First-principles data

PtCu6Zn (P4/mmm), neutral Pt vacancy, 32-atom cell by MS-B86bl → density of states within about 0.4 eV of the Fermi level 0.323 states/eV per atom
Sc3Se2 (Pnma), In-on-Sc substitution (site 2 of 3), 1 out of 24 by r²SCAN → density of states within about 0.4 eV of the Fermi level 0.577 states/eV per atom
HfTa5C5 (C2/m), neutral B interstitial, 33-atom cell by HSE06 → density of states within about 0.4 eV of the Fermi level 0.245 states/eV per atom
Zr3VMo2Ge4 (Amm2) by LAK → density of states within about 0.4 eV of the Fermi level 0.506 states/eV per atom
Ag5Cu2Al7 (P-6m2) by r²SCAN → density of states within about 0.4 eV of the Fermi level 0.245 states/eV per atom
W3MoSi8 (P4/mmm) by r²SCAN+rVV10 → density of states within about 0.4 eV of the Fermi level 0.101 states/eV per atom
Ta2WMoS8 (Imm2), Br-on-S substitution (site 4 of 4), 1 out of 16 by r²SCAN → density of states within about 0.4 eV of the Fermi level 0.384 states/eV per atom
BaPt3 (C2/m) by r²SCAN → density of states within about 0.4 eV of the Fermi level 0.531 states/eV per atom
gupeiite (Fe3Si) by r²SCAN → density of states within about 0.4 eV of the Fermi level 0.746 states/eV per atom, spin polarisation near the Fermi level -43.47 %, largest spin moment on one atom 2.659 μB [expt.: ordered moment 2.2 μB (for Fe, the larger of two, with eight Fe neighbours)]
Ta2Ru (P-3m1), Nb-on-Ta substitution (next to 5 Ru and 3 Ta), 1 out of 24 by r²SCAN → density of states within about 0.4 eV of the Fermi level 0.436 states/eV per atom
La2AuZnSi2 (P-6m2) by HSE06 → density of states within about 0.4 eV of the Fermi level 0.545 states/eV per atom
Hf2NiSi2 (P4/mbm), neutral Ni vacancy defect, 30-atom host supercell by PBEsol → density of states within about 0.4 eV of the Fermi level 0.408 states/eV per atom
SrRhAs (P63/mmc) by SCAN+rVV10 → density of states within about 0.4 eV of the Fermi level 0.742 states/eV per atom
LaZnSi (I41md), neutral H interstitial defect, 30-atom host supercell by WC → density of states within about 0.4 eV of the Fermi level 0.573 states/eV per atom
Zr2VS4Te2, sheet by PBEsol → density of states within about 0.4 eV of the Fermi level 0.474 states/eV per atom, spin polarisation near the Fermi level 55.36 %, largest spin moment on one atom 1.046 μB
LaRhNiSnSb (P4/nmm), neutral Rh-on-Sb antisite, 30-atom cell by r²SCAN+SOC → density of states within about 0.4 eV of the Fermi level 0.629 states/eV per atom